Simulation summary

Within r2SCAN, pyrochroite manganese(II) hydroxide is found to have a net moment of 0.0 μB/atom.

Within r²SCAN+rVV10, In4Se3S in P6_3/mmc is found to have a density of 5.25 g/cm³, an energy above competing phases of 6 meV/atom and a cohesive energy of 3.38 eV/atom.

GeSi7 in P-43m was studied in HSE06, where its computed least direct gap equals 0.96 eV and its computed band gap with spin-orbit coupling equals 0.93 eV.

An interstitial Zn atom (Zn_i) in Ag3InGa2Se6 in I-4 was studied in the study of a defect (r²SCAN+rVV10, against HSE06's band edges), where its defect's formation energy in mid-gap, under the growth that favours it equals 1.90 eV and its interstitial's formation energy in mid-gap, from its element equals 0.70 eV.

Ca2Pt4Zn3 in Cmce was studied in r2SCAN, where its energy of formation equals -0.8 eV/atom.

Interstitial N in CdIn4Sb4Se in R3m was studied in r²SCAN+rVV10, against HSE06's band edges, where its defect's donor level, below the conduction-band bottom equals 0.23 eV, its defect's acceptor level, above the valence-band top equals 0.30 eV and its defect's deepest level, from the nearer band edge equals 0.08 eV.

Hf3InN in Pm-3m was studied in r2SCAN, where its energy of formation equals -0.8 eV/atom.

The (101) surface of Ca2Ir in I4/mcm was studied in r2SCAN, where its work function equals 3.0 eV.

Ag2CdSnSe3S in P1 was studied in HSE06, where its computed band gap equals 1.0 eV.

Within r2SCAN, GdAg3 in Pmmn is found to have a net moment of 0.0 μB/atom.

The (1 1 -1) surface plane of HfZr4O in C2/c was studied in r²SCAN+rVV10, where its surface energy equals 2.2 J/m2.

Within r2SCAN, the (30-32) surface of NbIrZn in P-62m is found to have a work function of 4.4 eV.

Zr3GeO8 in I-42m (compare: mixture) was studied in LDA, where its volume in LDA equals 10.59 Å³ per atom and its formation energy in LDA equals -3.378 eV per atom. Experimentally, it has a volume of 10.91 Å³/atom (diffraction).

Within r2SCAN, the (11-21) surface plane of Cu2AgSn in P6_3/mmc is found to have a surface energy of 1.0 J/m2.

Within r2SCAN, orthorhombic cadmium stannate (remark: without LO-TO splitting) is found to have a top optical phonon of 610 cm-1.

Ca2NiTeO6 in P2_1/c was studied in r²SCAN+U, where its net moment equals 0.0 μB/atom.

Within r2SCAN, YTa44B90 in C2/m is found to have an energy of formation of -0.7 eV/atom.

Li2Ba2Zn15 in R-3m was studied in r²SCAN+rVV10, where its net moment equals 0.0 μB/atom.

Within r2SCAN, Lu3SnO in Pm-3m is found to have an elongation of the equilibrium shape of 1, a flatness of the equilibrium shape of 1, a share of the equilibrium shape on its main form of face of 66 %, a mean surface energy of the equilibrium shape of 0.745 J/m², a formation energy of a 5 nm particle of -1.311 eV per atom and a sphericity of the equilibrium shape of 0.93.

Mg5Au2 in P63/mmc was studied in r2SCAN, where its energy of formation equals -0.5 eV/atom.

Within r²SCANh, CaMg15Ta8N24 in P1 is found to have an energy of formation of -1.3 eV/atom.

Within r2SCAN, the (1 1 2) surface plane of Ta2CoB2 in Immm (remark: on (112), O next to Ta, H to Co and Ta) is found to have a barrier to splitting adsorbed H2O in r2SCAN of 0.32 eV and an energy of H2O's fragments side by side in r2SCAN of -2.06 eV.

Within r²SCAN+rVV10, the (1 0 0) surface plane of matteuccite (NaHSO4·H2O) is found to have a surface energy of 0.4 J/m2.

Within r2SCAN, Mn2Ti3O8 in P4_332 is found to have an energy of formation of -2.9 eV/atom.